formula & symmetry & case & functional & remark & result & experiment \\
\hline
ScAlO3 & R32 & at 8 GPa & PBEsol & - & mean atomic volume 9.7 A^3/atom & ScAlO3 (Pnma) at ambient pressure: volume = 9.30 Å³/atom (293 K, diffraction) \\
tetragonal Cd2ClP & P4mm & - & r2SCAN & doubtful: it includes the strain energy of another functional's geometry & formation energy per atom -0.43 eV/atom & - \\
orthorhombic elemental antimony (Sb) & Cmmm & - & WC & doubtful: it includes the strain energy of another functional's geometry & E − E(I41/amd) -73.48 meV per atom & - \\
Al2PAs & P-4m2 & - & PET-OMAD-S+D3(BJ) (machine-learned potential) & - & elastic stiffness coefficient c44 50.71 GPa; VRH Poisson's ratio 0.293; empirically estimated Vickers hardness 5.764 GPa; polycrystalline P-wave velocity 6.436 km s⁻¹; polycrystalline transverse sound velocity 3.481 km s⁻¹; elastic Debye temperature θD 418.8 K & - \\
tetragonal Al8LuMn4 & I4/mmm & external pressure of 4 GPa & PBEsol & - & mean atomic volume 13.8 A^3/atom & - \\
Ta3Nb5N8 & P3m1 & - & PBE & - & calculated bandgap energy 0.00 eV & - \\
monoclinic CrGeMnP & Cm & ε_[100] = -1%, uniaxial & PBEsol & doubtful & cell parameter a 5.014 Å; unit-cell edge length b 2.930 Å; cell length c 6.735 Å; D_calc 7.068 g/cm³; average nearest-neighbour interatomic distance 2.317 Å; d_min(Mn–first shell) 2.255 Å & - \\
orthorhombic FeHoSn2Tb2 & Pnma & - & PBE & - & cell parameter a 12.25 Å; unit-cell edge length b 4.380 Å; cell length c 11.49 Å & - \\
orthorhombic Cd2SeTe2Zn & Imm2 & +3% biaxial strain parallel to (100), zero out-of-plane strain & GLLB-SC & - & me* 0.07 m_e & - \\
trigonal Mo2N3V & P-3m1 & - & PBEsol & - & mean atomic volume 9.3 A^3/atom & - \\
Hf2RuNi & P4/mmm & +1% biaxial strain in the (001) plane & LDA+SOC & - & DOS near EF (about ±0.2 eV) 0.716 states/eV per atom & - \\
α-manganese sulphate & - & - & LDA+U & - & calculated bandgap energy 3.64 eV & - \\
iridium (Ir) & - & - & GFN1-xTB (tight binding) & - & isotropic shear modulus μ (Hill approximation) 109.4 GPa; Hill Young's modulus EH 280.0 GPa; elastic stiffness coefficient c11 350.1 GPa; elastic stiffness coefficient c12 142.5 GPa; elastic stiffness coefficient c44 113.3 GPa; VRH Poisson's ratio 0.280 & shear modulus = 209 GPa (polycrystal, 298 K), Young's modulus = 517 GPa (polycrystal, annealed), C11 = 600 GPa (fcc, 298 K, adiabatic), C12 = 242 GPa (fcc, 298 K), C44 = 256 GPa (single crystal, 300 K), Poisson's ratio = 0.26 \\
CrB-type calcium monosilicide & Cmcm & - & PBEsol & - & DOS near EF (about ±0.2 eV) 0.464 states/eV per atom; mean Fermi velocity ⟨vF⟩ 3.736 10⁵ m/s & - \\
orthorhombic MoNbReS8W & Pmm2 & - & PBE & doubtful: it includes the strain energy of another functional's geometry & formation energy per atom -0.84 eV/atom & - \\
orthorhombic Al2GaO6Sc & Imm2 & - & PBEsol & - & mean atomic volume 9.3 A^3/atom & - \\